## SnF₂Br₂ in Cmmm
r2SCAN+D3(BJ) results
unit-cell edge length a: 4.178 angstrom
lattice parameter b: 15.82 angstrom
unit-cell parameter c: 4.175 angstrom
D_calc: 3.810 g/cm³
mean distance to the closest neighbouring atom: 2.229 angstrom
minimum first-shell distance around Sn: 2.087 angstrom

## MgGeSb₂ in Pna2₁, biaxial ε_∥ = +1%, (001) plane
DFT (PBEsol) results
unit-cell edge length a: 7.681 angstrom
lattice parameter b: 9.102 angstrom
unit-cell parameter c: 7.238 angstrom
D_calc: 4.469 g/cm³
mean distance to the closest neighbouring atom: 2.687 angstrom
minimum first-shell distance around Ge: 2.640 angstrom

## ordered W₀.₅Mo₀.₅O₂ in P-6m2
PBE+D3(BJ) results
unit-cell edge length a: 2.817 angstrom
unit-cell parameter c: 10.00 angstrom
D_calc: 8.307 g/cm³
mean distance to the closest neighbouring atom: 2.039 angstrom
minimum first-shell distance around O: 2.034 angstrom
longest O–X distance (X = first-shell neighbor): 2.043 angstrom

## TiPtSi₂ in Pm, ε_[100] = +2%, uniaxial
DFT (PBEsol) results
unit-cell edge length a: 5.704 angstrom
lattice parameter b: 3.306 angstrom
unit-cell parameter c: 12.89 angstrom
D_calc: 8.173 g/cm³
mean distance to the closest neighbouring atom: 2.495 angstrom
minimum first-shell distance around Ti: 2.526 angstrom

## MoSSe in P-3m1, ε_[0001] = +1.5%, uniaxial
PBE+D3(BJ) results
unit-cell edge length a: 3.210 angstrom
unit-cell parameter c: 12.60 angstrom
D_calc: 6.116 g/cm³
mean distance to the closest neighbouring atom: 2.445 angstrom
minimum first-shell distance around Mo: 2.406 angstrom
longest Mo–X distance (X = first-shell neighbor): 2.524 angstrom

## SrSbSe₂F in P4/nmm
PBE+D3(BJ) results
unit-cell edge length a: 4.076 angstrom
unit-cell parameter c: 14.27 angstrom
D_calc: 5.412 g/cm³
mean distance to the closest neighbouring atom: 2.599 angstrom
minimum first-shell distance around Sb: 2.549 angstrom
longest Sb–X distance (X = first-shell neighbor): 2.549 angstrom
measured: a = 4.193, c = 14.214 Å (powder diffraction)

## Pb6SSe2Te3 in C2/m, +2.4% biaxial strain in the (001) plane
DFT (PBEsol) results
unit-cell edge length a: 7.826 angstrom
lattice parameter b: 13.55 angstrom
unit-cell parameter c: 7.476 angstrom
D_calc: 8.116 g/cm³
mean distance to the closest neighbouring atom: 3.077 angstrom
minimum first-shell distance around Se: 3.082 angstrom

## ordered Hf₀.₂₅Zr₀.₇₅O₂ in P-4m2, biaxial ε_∥ = -1.5%, (001) plane
DFT (PBE) results
unit-cell edge length a: 3.562 angstrom
unit-cell parameter c: 10.62 angstrom
D_calc: 7.150 g/cm³
mean distance to the closest neighbouring atom: 2.061 angstrom
minimum first-shell distance around O: 2.058 angstrom
longest O–X distance (X = first-shell neighbor): 2.064 angstrom

## SrCoNO2 in P4/mmm
DFT (PBEsol) results
unit-cell edge length a: 3.991 angstrom
unit-cell parameter c: 3.427 angstrom
D_calc: 5.857 g/cm³
mean distance to the closest neighbouring atom: 2.010 angstrom

## ordered Al₀.₂₅Ga₀.₇₅Sb in P-43m, ε_[111] = -2.4%, uniaxial
DFT (PBE) results
unit-cell edge length a: 6.192 angstrom
D_calc: 5.062 g/cm³
mean distance to the closest neighbouring atom: 2.660 angstrom
minimum first-shell distance around Sb: 2.659 angstrom
longest Sb–X distance (X = first-shell neighbor): 2.690 angstrom
⟨ε_⊥⟩: 0.532 %

## CdZnSnO₄ in Pmc2₁
DFT (PBE) results
unit-cell edge length a: 3.293 angstrom
lattice parameter b: 5.291 angstrom
unit-cell parameter c: 10.82 angstrom
D_calc: 6.350 g/cm³
mean distance to the closest neighbouring atom: 2.029 angstrom
minimum first-shell distance around Cd: 2.206 angstrom

## Cr₆OsO₁₂ in R-3
PBE+U results
unit-cell edge length a: 9.164 angstrom
unit-cell parameter c: 8.260 angstrom

## ordered In₀.₂₅Ga₀.₇₅Sb in Pm, ε_[001] = -3%, uniaxial
DFT (PBE) results
unit-cell edge length a: 7.368 angstrom
lattice parameter b: 4.504 angstrom
unit-cell parameter c: 7.496 angstrom
D_calc: 5.413 g/cm³
mean distance to the closest neighbouring atom: 2.688 angstrom
minimum first-shell distance around Sb: 2.639 angstrom

## Hf2TiSnS8 in Cm, -1.5% biaxial strain in the (100) plane
PBE+D3(BJ) results
unit-cell edge length a: 13.11 angstrom
lattice parameter b: 3.508 angstrom
unit-cell parameter c: 12.24 angstrom
D_calc: 5.229 g/cm³
mean distance to the closest neighbouring atom: 2.479 angstrom
minimum first-shell distance around Ti: 2.379 angstrom

## NbMoCN in C2, biaxial ε_∥ = -3%, (001) plane
DFT (PBEsol) results
unit-cell edge length a: 6.172 angstrom
lattice parameter b: 4.902 angstrom
unit-cell parameter c: 5.907 angstrom
D_calc: 8.888 g/cm³
mean distance to the closest neighbouring atom: 2.133 angstrom
minimum first-shell distance around C: 2.133 angstrom

## KBiHf₂O₆ in Amm2, biaxial ε_∥ = +3%, (001) plane
DFT (PBE) results
unit-cell edge length a: 8.552 angstrom
lattice parameter b: 5.987 angstrom
unit-cell parameter c: 5.826 angstrom
D_calc: 7.805 g/cm³
mean distance to the closest neighbouring atom: 2.161 angstrom
minimum first-shell distance around K: 2.884 angstrom